When monoclinic copper platinum oxide Cu4PtO5 (P2/m) is calculated with r2SCAN, the ∂Eg/∂p is 0.5 meV/GPa, the calculated dE_g/d ln V is -0.08 eV, the calculated dE_g^dir/d ln V is -0.43 eV, the fractional change in magnetic moment per fractional change in volume is 0.11 and the bulk modulus −V(∂P/∂V) is 166 GPa. We ran r2SCAN on monoclinic Sc6CS3 (P21/c) and found that its Sc 3d PDOS at EF (states/eV/Sc atom) is 0.96, its C 2p PDOS at EF (states/eV/C atom) is 0.13 and its S 3p PDOS at EF (states/eV/S atom) is 0.061. When monoclinic manganese vanadium oxide MnV4O12 (C2) is calculated with r²SCAN+U, the Pugh's ratio B/G is 2.01, the longitudinal sound velocity vL is 5.38 km/s, the shear-wave speed cs is 2.94 km/s, the average acoustic velocity is 3.28 km/s, the Debye temperature is 410 K and the glass limit of κ_lat is 1.1 W/m·K. We ran r2SCAN on HoPt3 (Pm-3m) and found that its unscreened plasma frequency is 4.98 eV, its root-mean-square Fermi velocity is 4.67 ×10⁵ m/s and its bulk resistivity × electron mean free path is 10.7 ×10⁻¹⁶ Ω m². When KLaS4 (P4/nbm) is calculated with r²SCAN+rVV10, the Bader partial charge averaged over K sites is 0.82 e, the Bader partial charge averaged over La sites is 1.88 e and the Bader partial charge averaged over S sites is -0.68 e. When rhombohedral tungsten molybdenum fluoride WMoF6 (R-3) is calculated with r²SCAN+U, the W-projected spin moment magnitude from a calculation with spin-orbit coupling is 1.49 μB and the Mo-projected spin moment magnitude from a calculation with spin-orbit coupling is 1.74 μB. When C7H7BBr2O4 (P-1) is calculated with r²SCAN+rVV10, the electron occupation of the 2p subshell per carbon atom is 2.7, the centre of gravity of the occupied C 2p states with respect to the top of the valence band is -4.79 eV, the electron occupation of the 1s subshell per hydrogen atom is 0.5, the centre of gravity of the occupied H 1s states with respect to the top of the valence band is -6.46 eV, the electron occupation of the 2p subshell per boron atom is 1.3 and the centre of gravity of the occupied B 2p states with respect to the top of the valence band is -5.00 eV. We ran r²SCAN shifted to the HSE06 gap on monoclinic lanthanum copper manganese selenide LaCuMnSe3 (P21/m) and found that its 589 nm index of refraction with vibration direction approximately normal to (100) is 3.19, its index of refraction at 589 nm along a principal axis tilted 6° from b is 3.24 and its principal index of refraction at λ = 589 nm with vibration direction 8° from c is 3.27. We ran r2SCAN on trigonal strontium titanium vanadium oxide SrTiV2O8 (P-3m1) and found that its energy above hull (E_hull) is 17 meV per atom, its cohesive energy Ec is 6.16 eV/atom and its density is 3.47 g/cc. When Ni3V2O8 (Cmce) is measured, the bulk modulus is 143 GPa (powder, high-pressure X-ray diffraction to 7.6 GPa). When kagome-staircase nickel orthovanadate is calculated with r²SCAN+U, the bulk modulus is 142 GPa. We ran r2SCAN on orthorhombic terbium tungsten boride TbWB4 (Pbam) and found that its electron occupation of the 5d subshell per terbium atom is 2.1, its centre of gravity of the occupied Tb 5d states with respect to the top of the valence band is -3.77 eV, its electron occupation of the 5d subshell per tungsten atom is 4.7, its centre of gravity of the occupied W 5d states with respect to the top of the valence band is -3.29 eV, its electron occupation of the 2p subshell per boron atom is 2.5 and its centre of gravity of the occupied B 2p states with respect to the top of the valence band is -4.41 eV. When titanite-type CaSi2O5 (C2/c) is calculated with r2SCAN, the energy above hull (E_hull) is 61 meV per atom, the cohesive energy Ec is 6.32 eV/atom and the density is 3.64 g/cc. When monoclinic Ba2NpO2(PO4)2 (C2/m) is calculated with r2SCAN, the CBM effective mass is 10.00 m₀. When orthorhombic intermetallic Mg5In6Al (Immm) is calculated with r2SCAN, the modulus of elasticity in shear is 17.7 GPa, the E is 47.3 GPa, the Poisson's ratio σ is 0.34, the density is 5.17 g/cc, the bulk modulus −V(∂P/∂V) is 48.0 GPa and the universal anisotropic index is 0.18. We ran r²SCAN+rVV10 on K3Pb2NpS6 (C2/m) and found that its calculated Eg^dir is 0.84 eV and its bandgap calculated with spin–orbit coupling (SOC) is 0.67 eV. When SrYTe2 (P4/mmm) is calculated with r²SCAN+rVV10, the E_f is -1.72 eV/atom. When hexagonal intermetallic NbAuAl (P-6m2) is calculated with r2SCAN, the electron occupation of the 4d subshell per niobium atom is 4.4, the occupied Nb 4d band center relative to the Fermi level is -2.32 eV, the electron occupation of the 5d subshell per gold atom is 9.5, the occupied Au 5d band center relative to the Fermi level is -5.77 eV, the electron occupation of the 3p subshell per aluminum atom is 2.4 and the occupied Al 3p band center relative to the Fermi level is -3.53 eV. When tetragonal calcium lanthanum ruthenium germanide CaLaRu2Ge2 (P4mm) is calculated with r2SCAN, the ε″ (interband, 0.5 eV) is 12, the ε″ (interband, 0.75 eV) is 14, the ε″ (interband, 1 eV) is 17, the ε″ (interband, 1.25 eV) is 25, the ε″ (interband, 1.5 eV) is 22 and the ε″ (interband, 2 eV) is 21. We ran r²SCAN+U on cubic strontium tungsten oxide SrW4O12 (Im-3m) and found that its calculated bandgap energy is 0.00 eV. When monoclinic MgSiS3 (P21/m) is calculated with r²SCAN+rVV10 shifted to the HSE06 gap, the direct absorption edge (α = 1 μm⁻¹) is 3.31 eV, the calculated offset of the absorption onset above the band gap is 0.31 eV, the direct absorption edge (α = 10 μm⁻¹) is 4.78 eV, the α_dir(589 nm) is 0.00 per μm and the ideal solar conversion efficiency of a 0.5 micron thick PV cell without phonon-assisted absorption is 1.7 %. We ran r2SCAN on tetragonal intermetallic BaMgInSn2 (I-4m2) and found that its Ba 5d PDOS at EF (states/eV/Ba atom) is 0.35, its In 5s PDOS at EF (states/eV/In atom) is 0.11, its In 5p PDOS at EF (states/eV/In atom) is 0.24, its Sn 5s PDOS at EF (states/eV/Sn atom) is 0.075 and its Sn 5p PDOS at EF (states/eV/Sn atom) is 0.43. When rhombohedral SrIn(BO3)2 (R-3) is calculated with r2SCAN, the magnetization is 0.093 T and the P(EF) is -100 %. We ran r²SCAN+rVV10 on orthorhombic TlAg2AsSe4 (I222) and found that its lightness in the CIE L*a*b* color space is 64, its a* value is 0.00, its b* is -1 and its C* value in CIELAB color space is 1. When orthorhombic gallium aluminum telluride GaAlTe2 (Pnma) is calculated with r²SCAN+rVV10, the calculated smallest direct gap including spin–orbit coupling (SOC) is 1.45 eV. We ran HSE06 on FrF2 (I4/mmm) and found that its calculated Eg^dir is 4.24 eV and its bandgap calculated with spin–orbit coupling (SOC) is 4.13 eV. We ran r2SCAN on Ca2Ta2O7 (Fd-3m) and found that its me* (DOS) is 1.3 m₀, its effective DOS Nc (T = 300 K) is 3.5e+19 cm^-3, its energy distance from the lowest conduction band to the next is 0.00 eV, its effective hole mass is 2.8 m₀, its mdh* is 5.2 m₀ and its 300 K effective density of valence-band states NV is 3e+20 cm^-3. We ran r²SCAN+rVV10 on monoclinic C9H9BrO3 (P21) and found that its nearest-neighbour H–O distance is 1.00 angstrom, its nearest-neighbour C–H distance is 1.08 angstrom, its nearest-neighbour C–O distance is 1.23 angstrom, its minimum C–C interatomic distance is 1.38 angstrom and its nearest-neighbour C–Br distance is 1.90 angstrom. When rhombohedral strontium palladium silicide Sr3Pd7Si2 (R-3m) is calculated with r2SCAN, the σ_abs/V for a small spherical nanoparticle in water at λ = 400–700 nm is 24 μm²/μm³ and the σ_abs/V for a small spherical nanoparticle in water at λ = 700–1350 nm is 6.2 μm²/μm³. We ran r2SCAN on tetragonal intermetallic Mg5PdIn4 (P4/mmm) and found that its E_f is -0.26 eV/atom. We ran r2SCAN on trigonal magnesium mercury sulfide MgHgS2 (P3m1) and found that its density is 5.54 g/cc. We ran r2SCAN on hexagonal lanthanum titanium arsenide La3TiAs5 (P63/mcm) and found that its La 5d PDOS at EF (states/eV/La atom) is 0.088, its La 4f PDOS at EF (states/eV/La atom) is 0.051, its Ti 3d PDOS at EF (states/eV/Ti atom) is 0.25, its As 4s PDOS at EF (states/eV/As atom) is 0.005 and its As 4p PDOS at EF (states/eV/As atom) is 0.25. Measurements on KMoO(PO4)Cl (C2/m) find an ordered moment of 0.54 μB (for Mo, 1.5 K, neutron powder diffraction). When tetragonal KMoO(PO4)Cl (P4/nmm) is calculated with r²SCAN+U, the largest local spin moment inside an integration sphere is 0.42 μB.